First-principles data

* ordered ZrS1.25Te0.75 in Pm, monoclinic: optB88-vdW calculated energy band gap 0.00 eV
* SrRuO3 in I4/mcm, tetragonal, uniaxial strain ∥ [100]: +3.6%, transverse dimensions constant: WC calculated energy band gap 0.00 eV [measured: unstrained SrRuO3 (phase not stated): band gap 0 eV (metallic, no gap)]
* InGaN2 in P-4m2: HSE06@PBE calculated energy band gap 1.46 eV [measured: In0.5Ga0.5N (alloy, wurtzite, P63mc): band gap 1.75 eV (film, 295 K, optical absorption)]
* GaIn2N2As in P3m1, trigonal: optB86b-vdW calculated energy band gap 0.00 eV
* antifluorite Ca2Ge: r²SCAN calculated energy band gap 0.82 eV
* TiO2 in Pca2_1, orthorhombic, in the unit cell of ZrO2: r2SCANh calculated energy band gap 3.33 eV [measured: unstrained TiO2 (anatase, I41/amd): band gap 3.2 eV (bulk value)]
* Hf2TiS3Se3 in Cm, +1.5% biaxial strain in the (001) plane, other dimensions held: HSE06 calculated energy band gap 0.98 eV
* MgCd2ZnO4 in P3m1, trigonal, (0001) plane strained biaxially by -3%: PBE+U (remark: doubtful: so small a gap may close between the k-points) calculated energy band gap 0.08 eV
* ordered Sc0.5In0.5N in P4/mmm, tetragonal, +0.5% uniaxial strain parallel to [110]: LDA calculated energy band gap 0.44 eV
* ordered Ge0.5Si0.5O2 in P2_1, monoclinic, in the unit cell of SnSiO4: r2SCAN0 calculated energy band gap 7.26 eV
* MgGeO3 in C2/m, -1% biaxial strain in the (001) plane: PBEsol calculated energy band gap 2.90 eV [measured: unstrained MgGeO3 (Pbca): optical gap 5.68 eV (polycrystal, 295 K, diffuse reflectance)]
* ZrTi5 in P-6m2, hexagonal: WC calculated energy band gap 0.00 eV